formula & symmetry & method & volume [Å³ per atom] & measured \\
\hline
CdSe & P4_2/mnm & DFT-HSE06 & 30.5 & CdSe (P63mc): volume 28.05 Å³/atom (diffraction) \\